formula; space group; system; functional; remark; result; measured
TaNbP2; #8; -; PET-OMat-S (machine-learned potential); -; "GH 111.7 GPa; isotropic Young's modulus in the Voigt–Reuss–Hill (VRH) scheme 281.8 GPa; Poisson's ratio (Voigt–Reuss–Hill average) 0.262; longitudinal sound speed in the polycrystalline material 6.310 km/s; polycrystalline transverse sound velocity 3.585 km/s; Debye temperature from elastic wave velocities 470.5 K"; -
Cs2PtH3F3; Fmm2; (110) surface, 12.4 Å film; PET-MAD-S 1.6 (machine-learned potential); -; γ_surf 0.20 J/m²; -
AuCu3Sn4; #12; (010) surface plane, slab thickness = 10.7 Å; PET-OMat-S (machine-learned potential); -; γ_surf 0.74 J/m²; -
V4Sn3GeH4; #187; -; DFT (PBEsol); -; volume 11.8 A^3/atom; -
NbRu2Al; Fm-3m; (110) surface, 4.3 Å film; optB88-vdW; -; electron work function 4.93 eV; -
Al5As2Sb3; I-4m2; (100) surface, 8.5 Å film; DFT (PBEsol); -; γ_surf 0.66 J/m²; -
tetragonal TlInTe2; I4/mcm; -; r²SCAN+rVV10; doubtful: it includes the strain energy of another functional's geometry; ΔHf -0.47 eV/atom; -
Ta2NbN3; P-62m; Bi substituting for Nb, 1 in 6; DFT (PBEsol); -; "cell length a 5.229 Å; c lattice constant 5.877 Å; average bond length at the dopant site (6 nearest neighbors) 2.351 Å; lattice volume change on a per-atom basis 3.095 %"; -
Bi4Sb2Te3S6; -; two-dimensional structure; r2SCAN meta-GGA; doubtful: it includes the strain energy of another functional's geometry; E_mix (reference: Bi4Sb2Te9 and Bi4Sb2S9 sheets of the same type) 36.89 meV atom⁻¹; -
KCuH3; #140; neutral V_Cu center, supercell size: 30 atoms, reference: pure elements; r2SCAN meta-GGA; -; formation energy 0.64 eV; -
SC16 gallium(III) arsenide; #205; -; r2SCAN meta-GGA; -; calculated ε(lowest unoccupied) − ε(highest occupied) 0.000 eV; -
marcasite-type nickel diantimonide; -; (001) surface plane, slab thickness = 5.8 Å; DFT-LDA; -; electron work function 4.63 eV; -
chromium disilicide; #139; -; r2SCAN meta-GGA; -; calculated electronic band gap 0.00 eV; CrSi2 (P6222): band gap 0.35 eV
B20 nickel monosilicide; -; neutral Si_Ni center, 32-atom supercell; DFT (PBE); -; "mean outward relaxation of the nearest neighbours around the defect 0.044 Å; maximum host-atom displacement 0.162 Å"; -
CoPtGeSi; #26; (010) surface plane, slab thickness = 12.1 Å; DFT (PBEsol); -; DOS within ~0.2 eV of EF 0.351 states/eV per atom; -
KMgAs; #129; -; DFT (PBEsol); -; "cell length a 4.525 Å; c lattice constant 7.738 Å; ρ 2.899 g/cm3; nearest-neighbor distance averaged over all atoms 2.956 Å; average bond length from As to its 4 closest atoms 2.714 Å"; a = 4.546, c = 7.716 Å
SbGaSe2Te; #160; two-dimensional structure, 1 ML; r2SCAN meta-GGA; doubtful; conduction band minimum below the vacuum level 4.27 eV; -
rutile-type calcium bromide; #136; (001) surface plane, slab thickness = 4.4 Å; DFT (PBE); -; conduction band minimum below the vacuum level 2.60 eV; -
spinel magnesium gallate; -; -; DFT (PBE); -; volume 10.8 A^3/atom; -
C16 Zr2Ni; #140; (101) surface plane, slab thickness = 4.1 Å; r2SCAN meta-GGA; -; DOS within ~0.2 eV of EF 1.119 states/eV per atom; -
Cd5SSe2Te2; Cm; -; PET-OMat-S (machine-learned potential); -; bulk modulus B 41 GPa; -
TaNbW2CN3; P4mm; -; revTPSS; -; calculated electronic band gap 0.00 eV; -
Pb2SnS3; #11; (010) surface plane, slab thickness = 8.4 Å; TPSS; -; IP 4.62 eV; -
zinc metasilicate; #155; Al_Si center, 1 of 8 replaced; DFT (PBEsol); doubtful; "net magnetic moment of the simulation cell (spin only) 0.171 μB; maximum site-projected spin moment 0.014 μB"; -
WNb3S7Se; #156; neutral W_Nb center (site 3 of 3), supercell size: 36 atoms, reference: pure elements; PET-OMAD-S (machine-learned potential); doubtful: it includes the strain energy of another functional's geometry; formation energy 0.57 eV; -
TaWN2; #187; (11-20) surface plane, slab thickness = 5.8 Å; DFT (PBE); -; electron work function 4.48 eV; -
TeSe; #123; (110) surface plane, slab thickness = 11.5 Å; PW91; doubtful: it includes the strain energy of another functional's geometry; γ_surf 0.11 J/m²; -
Nb6AlSiC4; #187; Pb_Al center, 1 of 4 replaced; MACE-MPA-0 (machine-learned potential); -; substitutional energy 1.18 eV; -
Fe3Ga; -; (111) surface slab, ≈8 Å thick, Fe → Pt substitution at the outermost Fe sites; r²SCAN+rVV10; -; magnetic moment per atom 1.12 μ_B/atom; -
K2NiF4-type Ba2RuO4; -; (001) surface plane, slab thickness = 13.6 Å; DFT (PBE); -; "nearest-neighbor distance averaged over all atoms 2.240 Å; film thickness measured between the outermost atomic centers 10.90 Å; shortest nearest-neighbor distance 2.008 Å"; -
Pb5S4Te; #166; (11-20) surface plane, slab thickness = 8.6 Å; PET-OMat-S (machine-learned potential); -; γ_surf 0.22 J/m²; -
Cs2Pb2ICl3Br2; #69; -; DFT (PBEsol); -; average bond length from I to its 2 closest atoms 3.128 Å; -